{"compound": "trigonal Y₃Zn₂Ga", "space_group": "P3̄m1", "system": "(0001) in-plane biaxial strain of +2.4%", "method": "r2SCAN meta-GGA", "lattice strain Δd/d_0 of the (0001) planes [%]": -0.905}
{"compound": "trigonal Sn₉Si₂C", "space_group": "P3m1", "system": "uniaxially strained by -0.8% along [11̄00]", "method": "GFN1-xTB (tight binding)", "atomic volume [A^3/atom]": 28}
{"compound": "rhombohedral CsCuF₆", "space_group": "R3̄", "system": "(101̄0) in-plane biaxial strain of +1%", "method": "HSE06 hybrid DFT", "electron band mass [m_e]": 3.48}
{"compound": "hexagonal Nb₃Ni₂", "space_group": "P6₃/mmc", "system": "in the Nb₃Pt₂ lattice", "method": "r2SCAN meta-GGA", "DOS within ~0.2 eV of E_F [states/eV per atom]": 1.237, "G_H [GPa]": 27.61, "Young's modulus (Voigt–Reuss–Hill average) [GPa]": 74.35, "single-crystal elastic constant C11 [GPa]": 107.3, "single-crystal elastic constant C12 [GPa]": 70.55, "single-crystal elastic constant C13 [GPa]": 63.42}
{"compound": "tetragonal ScCa₂TaO₆", "space_group": "P4/mmm", "method": "r2SCAN meta-GGA", "remark": "doubtful", "electron band mass [m_e]": 0.45}
{"compound": "orthorhombic CoNiCu₃", "space_group": "Imm2", "system": "under 5 GPa", "method": "r2SCAN meta-GGA", "DOS within ~0.2 eV of E_F [states/eV per atom]": 0.512, "DOS spin polarization near E_F [%]": -36.01, "maximum local spin moment [μB]": 1.980}
{"compound": "CaMgTi4O10", "space_group": "Amm2", "method": "r2SCAN meta-GGA", "E_form [eV/atom]": -3.2}
{"compound": "FeO4", "space_group": "I-42m", "system": "on the lattice of RuO4", "method": "evGW0@r2SCAN", "calculated lowest direct band-gap energy E_dir [eV]": 5.127}
{"compound": "cubic Zn₆SnSiNF", "space_group": "F4̄3m", "method": "r2SCAN meta-GGA", "E_form [eV/atom]": 0.2}
{"compound": "tetragonal ScRuAl₅", "space_group": "P4/mmm", "method": "HSE06 hybrid DFT", "lowest optical phonon frequency at Γ (imaginary shown as negative) [1/cm]": 172.7}
{"compound": "monoclinic barium bismuthate", "space_group": "C2/m", "system": "uniaxially strained by +1.5% along [001]", "measured": "unstrained BaBiO3 (C2/m): volume = 16.51 Å³/atom (diffraction)", "method": "MACE-MPA-0 (machine-learned potential)", "atomic volume [A^3/atom]": 17}
{"compound": "monoclinic LaSc₃As₄S₄", "space_group": "Pm", "method": "MACE-MPA-0 (machine-learned potential)", "lowest optical phonon frequency at Γ (imaginary shown as negative) [1/cm]": 63.21}
{"compound": "orthorhombic Hf₅Pd", "space_group": "Cmmm", "system": "uniaxial [100] strain of +1%, laterally clamped", "method": "GGA-PBEsol", "calculated bandgap [eV]": 0.0}
{"compound": "monoclinic lanthanum oxyorthosilicate", "space_group": "C2/c", "method": "HSE06 hybrid DFT", "calculated lowest direct band-gap energy E_dir [eV]": 5.566, "harmonic average of the effective mass of holes over crystal directions [m_e]": 1.968}
{"compound": "cubic FeIr₂Ge", "space_group": "Fm3̄m", "method": "r2SCAN meta-GGA", "remark": "doubtful", "E_form [eV/atom]": -0.1}
{"compound": "orthorhombic TiAu₃", "space_group": "Pmmn", "method": "r2SCAN+rVV10", "DOS within ~0.2 eV of E_F [states/eV per atom]": 0.636}
{"compound": "Hf3Co2NiSi3", "space_group": "P3m1", "method": "r2SCAN+rVV10", "DOS within ~0.2 eV of E_F [states/eV per atom]": 0.259}
{"compound": "Pb2SiO4", "space_group": "Pnma", "system": "at 2.5 GPa", "measured": "Pb2SiO4 (phase not stated) at ambient pressure: density = 7.6 g/cm³", "method": "r2SCAN meta-GGA", "a [angstrom]": 7.298, "lattice parameter b [angstrom]": 5.504, "c [angstrom]": 10.20, "mass density [g cm⁻³]": 8.209, "mean nearest-neighbor separation [angstrom]": 1.831, "shortest O nearest-neighbour distance [angstrom]": 1.624}
{"compound": "Sc6AsN5", "space_group": "P31m", "system": "+1% biaxial strain in the (0001) plane", "method": "SOGGA", "atomic volume [A^3/atom]": 15}
{"compound": "cubic YbPd₃B", "space_group": "Pm3̄m", "method": "HSE06 hybrid DFT", "DOS within ~0.2 eV of E_F [states/eV per atom]": 0.659}
{"compound": "monoclinic ordered Al₀.₅Ga₀.₅Te", "space_group": "Cm", "system": "(001) in-plane biaxial strain of +1.5%", "method": "DD-r2SCANH", "calculated bandgap [eV]": 1.5}
{"compound": "Be2GeSiAs4", "space_group": "I-4", "method": "HSE06 hybrid DFT", "calculated lowest direct band-gap energy E_dir [eV]": 1.748}
{"compound": "trigonal ordered Cd₀.₁₂₅Mg₀.₈₇₅S₀.₇₅Se₀.₂₅", "space_group": "P3m1", "system": "+3% equibiaxial strain in (0001), other strain components zero", "method": "r2SCAN meta-GGA", "calculated lowest direct band-gap energy E_dir [eV]": 2.793}
{"compound": "Ti2Co3Ga", "space_group": "R-3m", "method": "GGA-PBEsol", "DOS within ~0.2 eV of E_F [states/eV per atom]": 0.989}
{"compound": "tetragonal Mg₇MnO₈", "space_group": "P4/mmm", "method": "LDA+U", "maximum local spin moment [μB]": 4.123}
{"compound": "monoclinic C₂H₃AgClN", "space_group": "P2₁/m", "system": "under 0.5 GPa", "method": "PET-OMat-S+D3(BJ) (machine-learned potential)", "atomic volume [A^3/atom]": 13}
{"compound": "Cu4Sc4Se7S", "space_group": "Imm2", "method": "GGA-PBEsol", "calculated bandgap [eV]": 1.1}
{"compound": "orthorhombic Ca₂La₃YO₈", "space_group": "Amm2", "method": "GGA-PBEsol", "E_form [eV/atom]": -3.0}
{"compound": "monoclinic CoIn₄Ni₈", "space_group": "C2/m", "method": "GGA-PBEsol", "average distance from the In site to its 12 nearest neighbors [angstrom]": 2.673}
{"compound": "monoclinic C₆H₂Cl₂O₄", "space_group": "P2₁/c", "system": "under 6 GPa", "measured": "C6H2Cl2O4 (P21/c) at ambient pressure: volume = 12.31 Å³/atom (100 K, diffraction)", "method": "PET-OMat-S+D3(BJ) (machine-learned potential)", "atomic volume [A^3/atom]": 10}
{"compound": "triclinic ordered Al₀.₅Ga₁.₅Si₂O₇", "space_group": "P1", "method": "HSE06 hybrid DFT", "calculated bandgap [eV]": 6.1}
{"compound": "PtCoNi", "space_group": "P3m1", "method": "SevenNet-0 (machine-learned potential)", "single-crystal elastic constant C11 [GPa]": 342.8, "single-crystal elastic constant C12 [GPa]": 195.3, "single-crystal elastic constant C13 [GPa]": 92.10, "single-crystal elastic constant C33 [GPa]": 256.7, "single-crystal elastic constant C44 [GPa]": -189.2}